First-principles data

Within PBEsol, neutral V_{N} (site 2 of 2) in TaNbN in #157 (27 atoms per supercell, pure elements as reference) is found to have a formation enthalpy of 4.04 eV. Within PW91, orthorhombic platinum monosilicide(001) (film thickness 11.8 Å) (remark: doubtful: it includes the strain energy of another functional's geometry) is found to have a specific surface energy of 1.45 J/m^2. NaBaSrO6Cl in F-43m was studied in PBEsol, where its bulk modulus equals 98 GPa. PbSnTe2 in #123 was studied in PBE (remark: doubtful: the gap is so narrow that the bands may be crossed or inverted), where its calculated band gap Eg equals 0.14 eV. Within r2SCAN, SnGeO4(001) in #14 (film thickness 10.2 Å) is found to have an E_vac − E_CBM of 6.10 eV. NiFe(100) in #59 (film thickness 6.3 Å) was studied in LDA, where its density of states within about 0.2 eV of the Fermi energy equals 1.138 states/eV per atom, its spin polarization around the Fermi energy equals -62.29 % and its largest atomic spin magnetic moment equals 2.921 μ_B. Within r2SCAN, MgRuSn4 in #140 is found to have a lattice parameter a of 6.783 Å and a unit-cell parameter c of 11.29 Å. In experiments on it, a = 6.747, c = 11.181 Å (diffraction). Within PBE, Y2TaNbO7N in #1 (far configuration) is found to have a total spin moment per cell of 2 μ_B and a largest atomic spin magnetic moment of 0.495 μ_B.